First-principles data

HSE gives LiTl2GaF6 (space group Fm-3m) a computed lowest direct bandgap of 5.35 eV.

HSE gives Bi2ZnO6 (space group P42/mnm) a computed lowest direct bandgap of 0.79 eV, a computed band gap with SOC of 0.79 eV, a calculated density of 8.43 g cm⁻³ and an E_compound − E_competing phases of 99 meV atom⁻¹. Experimentally, it has a band gap of 1.8 eV (approximate, n-type conducting) and an optical gap of 1.53 eV (diffuse reflectance).

r2SCAN+rVV10 gives Sn4Bi3 (space group I-43d) a bulk modulus B of 52 GPa.

Boltzmann equation in r2SCAN predicts that zinc blende SZn (temperature: 300, grain: 20) has a r2SCAN BTE lattice thermal conductivity at 300 K, averaged over x, y and z of 36.13 W/(m·K), a lattice thermal conductivity along the least conductive direction at 300 K (BTE, r2SCAN) of 36.13 W/(m·K), a κL,max/κL,min at 300 K (r2SCAN, BTE) of 1.00, an average phonon linewidth-to-frequency ratio at 300 K from the Boltzmann transport equation with r2SCAN of 1.80 %, a Wigner coherence term as a fraction of the total lattice thermal conductivity at 300 K (r2SCAN, Boltzmann transport) of 1.00 % and a lattice thermal conductivity κL at 300 K with 20 nm grains (r2SCAN) of 4.80 W/(m·K). Experimentally, it has a thermal conductivity of 27 W/(m K) (m-SZn grade).

r2SCAN+rVV10 with independent particles and HSE06's gap predicts that TlIn7S8 (space group R3m) has a spread in the absorption edge across light polarizations of 1.26 eV, an independent-particle electronic dielectric constant of 6.86, a maximum theoretical power conversion efficiency (PCE) of a solar absorber layer 500 nm thick of 27.9 % and a linear absorption coefficient at a wavelength of 589 nm of 2.49 per μm.

r²SCAN gives orthorhombic MgO₅Zr₂ (space group Cmcm) a magnetic moment per atom of 0.00 μB/atom.

TASK predicts that tetragonal BeGeN₂ (space group I4̄2d) has a computed direct–fundamental bandgap difference (TASK) of 0.07 eV.

r2SCAN+rVV10 predicts that Fe2HfGe (space group Fm-3m) has a calculated density of 11.64 g cm⁻³, an E_compound − E_competing phases of 257 meV atom⁻¹ and a cohesive energy Ec of 5.33 eV/atom.

r²SCAN predicts that monoclinic Li₂MgNb₄O₈ (space group P2/m) has a mean atomic volume of 10.4 Å³/atom.

r²SCAN gives orthorhombic Al₇GeMgSc₃ (space group Pmmm) a bulk modulus B of 86 GPa.

r²SCAN predicts that GdYO2Se (space group P3m1) has a computed VBM–CBM gap of 2.56 eV.

GGA-PBEsol gives Li6BeO4 (space group P63mc) an average linear CTE at 300 K from full quasi-harmonic PBEsol calculations of 19.5 ×10⁻⁶ K⁻¹ and a degree of cancellation of the positive part of the thermal expansion by negative-γ phonon modes at 300 K with the PBEsol functional of 0.00 %.

r²SCAN predicts that the (100) surface plane of orthorhombic BLuO₃ (space group Cmcm) has a surface energy γ of 0.83 J/m^2.

r²SCAN predicts that monoclinic Ca₂IrNbO₆ (space group P2₁/c) has a formation energy from the elements of -2.61 eV/atom.

r²SCAN predicts that orthorhombic BaBe₂O₇Si₂ (space group Pmn2₁) has a mean atomic volume of 11.2 Å³/atom. In the lab, it shows a volume of 11.16 Å³/atom (293 K, diffraction).

LDA gives the (102) surface plane of tetragonal AlNb₄Ti (space group P4/mmm) a surface energy γ of 2.41 J/m^2.

r²SCAN predicts that the (110) surface plane of cubic Cu₂HfSc (space group Fm3̄m) has a work function Φ of 3.81 eV.

r²SCAN predicts that tetragonal OSSi (space group I4₁/a) has a magnetic moment per atom of 0.00 μB/atom.

HSE predicts that GaInO₃ II has a computed lowest direct bandgap of 3.51 eV. Experimentally, GaInO3 (β-Ga2O3 type, C2/m) has a band gap of 3.3 eV (approximate).

r2SCAN, with independent particles gives trigonal B₉OsRe₃Ru₂ (space group P3m1) a thin-film extinction coefficient (k) at λ = 248 nm of 2.32 and an optical constant n of the film at a wavelength of 248 nm of 3.05.

Boltzmann equation in r2SCAN+rVV10 predicts that monoclinic SeSi₂Te₅Tl₄ (space group P2₁) (temperature: 300) has a r2SCAN BTE lattice thermal conductivity at 300 K, averaged over x, y and z of 0.22 W/(m·K), a lattice thermal conductivity along the least conductive direction at 300 K (BTE, r2SCAN) of 0.19 W/(m·K), a κL,max/κL,min at 300 K (r2SCAN, BTE) of 1.39, an average phonon linewidth-to-frequency ratio at 300 K from the Boltzmann transport equation with r2SCAN of 6.95 % and a Wigner coherence term as a fraction of the total lattice thermal conductivity at 300 K (r2SCAN, Boltzmann transport) of 49.99 %.

PBE0, of the electrons alone, at long wavelengths predicts that Ra2LuTaO6 (space group R-3m) has an optical anisotropy Δn of 0.022 and a refr. index of 2.037.

r2SCAN+rVV10 gives tetragonal ordered In₀.₂Al₀.₈N (space group I4̄) a magnetic moment per atom of 0.00 μB/atom.

r²SCAN gives the (112) surface plane of tetragonal Hf₂Ni (space group I4/mcm) (spin-restricted) a work function Φ of 3.78 eV.

HSEsol predicts that orthorhombic CdO₃Ti (space group Pna2₁) has a mean atomic volume of 10.7 Å³/atom. Measurements on it find a volume of 11.03 Å³/atom (diffraction).

GGA-PBEsol gives hexagonal B₄SeZr₃ (space group P6̄m2) a G-modulus of 178 GPa and a tensile modulus of 417 GPa.

Boltzmann equation in PET-MAD, on a structure that the potential relaxed and DFT didn't predicts that NiPd4O5 (space group Cccm) (temperature: 300) has a relative coherence contribution to the lattice thermal conductivity at 300 K (BTE, machine-learned potential) of 0.92 %, a four-phonon scattering fraction for heat-carrying phonons at 300 K (BTE, MLIP) of 9.4 %, a MLIP-BTE mean free path Λ50 at 50% thermal conductivity accumulation at 300 K of 121.8 nm, a BTE-calculated a-axis lattice thermal conductivity κL at T = 300 K using a machine learning potential (MLP) of 49.60 W/(m·K), a lattice contribution to the thermal conductivity along b at 300 K (Boltzmann transport, ML interatomic potential) of 40.58 W/(m·K) and a lattice thermal conductivity κL in the c direction at 300 K from the phonon BTE with a machine learning interatomic potential of 54.97 W/(m·K).

r2SCAN+rVV10 with the gap of HSE06, with independent particles predicts that 1T-SnSe2 (space group P-3m1) has a maximum principal index of refraction at λ = 1550 nm of 3.14.

r²SCAN predicts that tetragonal Ac₃H₄N₃Sr₂ (space group I4/mmm) has an electron density-of-states effective mass of 0.71 m₀, a m*_DOS,h of 2.80 m₀, a closest approach in energy of the next band to the lowest conduction band in the vicinity of the CBM of 0.63 eV, a minimum directional electron effective mass of 0.26 m₀, an energy of the lowest opposite-spin conduction state above the conduction band minimum of 0.00 eV and an energy separation to the next conduction band at the CBM of 0.71 eV.

r²SCAN predicts that monoclinic FO₄Y₃ (space group C2/c) has a bulk modulus B of 110 GPa.

r2SCAN+rVV10 gives rhombohedral InS₃Sb (space group R3m) a calculated density of 4.74 g cm⁻³, an E_compound − E_competing phases of 54 meV atom⁻¹ and a cohesive energy Ec of 3.42 eV/atom.

r²SCAN gives chalcopyrite BeSiN2 (space group I-42d) (temperature: 300, grain: 20) a κL along the highest-κ direction at 300 K (r2SCAN, BTE) of 205.05 W/(m·K), an isotopically pure average lattice thermal conductivity at 300 K (r2SCAN, BTE) of 187.47 W/(m·K), a four-phonon contribution to the total scattering rate of heat-carrying phonons at 300 K (BTE, r2SCAN) of 2.0 %, a Λ50 at 300 K (phonon BTE, r2SCAN) of 178.9 nm, a r2SCAN-BTE κl ∥ a at 300 K of 166.58 W/(m·K) and a b-axis κl at T = 300 K obtained by solving the BTE with the r²SCAN functional of 166.58 W/(m·K).